Computed values

[HSE06@PBE] tetragonal AlGa2PAs2 (100) (I-4m2), slab thickness = 5.9 Å: ionization energy = 5.61 eV
[DFT-r2SCAN] rhombohedral Al4GaP5 (11-20) (R3m), slab thickness = 7.7 Å: electron affinity = 4.33 eV
[DFT-PBE] PdTe2 (P-3m1), (11-20) surface, 4.0 Å film: work function = 3.80 eV
[DFT-HSE06] orthorhombic Al2Ga5Sb7 (Imm2), neutral aluminum vacancy (V_Al), periodic cell with 28 atoms (remark: doubtful): theoretical widest gap near the Fermi level = 0.310 eV, net spin moment of the cell = 0.250 μB, largest spin moment on one atom = 0.056 μB
[HSE06@PBE] wurtzite BP (P63mc): theoretical band gap = 1.76 eV; vs observed: BP (F-43m): band gap = 2.0 eV (298 K)
[MACE-MPA-0 (machine-learned potential)] delta-WN (11-20), slab thickness = 10.0 Å: surface energy = 2.25 J/m2
[DFT-PBEsol] orthorhombic TiZrO4 (100) (Pmma), slab thickness = 7.8 Å: theoretical band gap = 2.44 eV; vs observed: bulk TiZrO4 (alloy, Pbcn): band gap = 3.65 eV (diffuse reflectance at room temperature)
[DFT-PBEsol] body-centered tetragonal In (001), slab thickness = 9.0 Å: work function = 4.04 eV; vs observed: In (tetragonal, In type, I4/mmm): work function = 4.08 eV
[DFT (LDA)] PbSe (Cmcm), sheet, 2 layers: theoretical smallest direct gap = 0.988 eV; vs observed: bulk PbSe (rocksalt, Fm-3m): smallest direct gap = 0.29 eV (300 K, direct)
[DFT (LDA)] rhombohedral GaTlPAs (11-20) (R3m), slab thickness = 6.2 Å: ionization energy = 5.18 eV
[DFT-PBE] PtCuAl4 (Cmme): density of states within about 0.4 eV of the Fermi level = 0.381 states/eV per atom
[DFT-PBE] B2 TiRu (110) (Pm-3m), slab thickness = 12.9 Å: density of states within about 0.2 eV of the Fermi level = 0.611 states/eV per atom
[PET-OMat-S (machine-learned potential)] hexagonal GaSr3N3 (0001) (P63/m), slab thickness = 10.7 Å: surface energy = 0.47 J/m2
[RPBE] tetragonal TiH2, oxygen on the hydrogen site (O_H), O doping level: 6.25%: density of states within about 0.4 eV of the Fermi level = 0.462 states/eV per atom
[DFT-r2SCAN] monoclinic TaTiGe2Si2 (100) (C2), slab thickness = 4.3 Å: density of states within about 0.2 eV of the Fermi level = 0.434 states/eV per atom
[PBE+D4] ZnSiCS (R3m), sheet, 1 layer: density of states within about 0.2 eV of the Fermi level = 0.263 states/eV per atom
[DFT-r2SCAN] diamond cubic Si (111) (Fd-3m), 9.4 Å film with H-terminated surfaces: distance between the film's outermost nuclei other than H = 7.020 Å, shortest distance between two atoms other than H = 2.351 Å
[HSE06@PBE] orthorhombic Ca2BaF6 (010) (Immm), slab thickness = 11.7 Å: electron affinity = 1.60 eV
[r2SCAN+rVV10] zinc-blende TaC: density of states within about 0.2 eV of the Fermi level = 0.319 states/eV per atom, mean Fermi velocity = 7.612 10⁵ m/s
[HSE06@PBE] hexagonal SnSSe (P63mc), two-dimensional structure, 2-layer stack (remark: doubtful): ionization energy = 6.82 eV
[DFT-PBE] trigonal Zn6S5Se (P3m1), chlorine on the sulfur site (Cl_S) (site 3 of 5), 1 out of 20: substitution energy = 1.51 eV
[DFT-r2SCAN] hcp Cu (10-10) (P63/mmc), slab thickness = 8.7 Å: density of states within about 0.2 eV of the Fermi level = 0.350 states/eV per atom
[DFT-PBEsol] hexagonal MnSrO3 (P63/mmc) (remark: not the ground state): formation energy = -2.33 eV/atom
[PET-MAD-S 1.6 (machine-learned potential)] beta-SiC: longitudinal speed of sound in a polycrystal = 11.61 km/s, transverse speed of sound in a polycrystal = 7.316 km/s, elastic Debye temperature = 1100 K; vs observed: longitudinal speed of sound = 11.2 km/s (cubic), Debye temperature = 1200 K (3C); SiC (phase not stated): transverse speed of sound = 7485 m/s (ceramic)
[DFT-PBEsol] trigonal Ga3PAs2 (P3m1), neutral antisite phosphorus on the arsenic sublattice (P_As) (site 1 of 2), in-plane biaxial strain of -0.75%, (0001) orientation (pseudocubic {111}), 24-atom simulation cell: theoretical widest gap near the Fermi level = 0.562 eV, theoretical gap between filled and empty levels = 0.562 eV
[DFT-HSE06] W2MoS3Se3, P substituting for Se (site 3 of 3) in a sheet, 16.7% P (remark: doubtful): work function = 5.85 eV
[DFT-r2SCAN] monoclinic PtHfS2Se2 (Pm), two-dimensional structure, 2-layer stack (remark: doubtful): electron affinity = 5.63 eV
[PET-OMat-S (machine-learned potential)] orthorhombic Pt2NbSi3 (Pmc21), neutral silicon vacancy (V_Si) (next to 1 Nb, 5 Pt and 2 Si), 24-site supercell, all Δμ = 0 relative to the elemental phases: formation energy = 2.19 eV
[PET-OMat-S (machine-learned potential)] Sc2AlAs3 (Immm), (001) surface, 17.2 Å film: surface energy = 1.05 J/m2
[DFT-PBE] L12 Cu3Au (111) (Pm-3m), slab thickness = 8.7 Å: work function = 4.82 eV
[MS2] trigonal PtTiS2Se2 (P-3m1): density of states within about 0.4 eV of the Fermi level = 0.371 states/eV per atom
[revTPSS] tetragonal Al2AsPO8 (I-4): mean electron effective mass = 0.72 m_e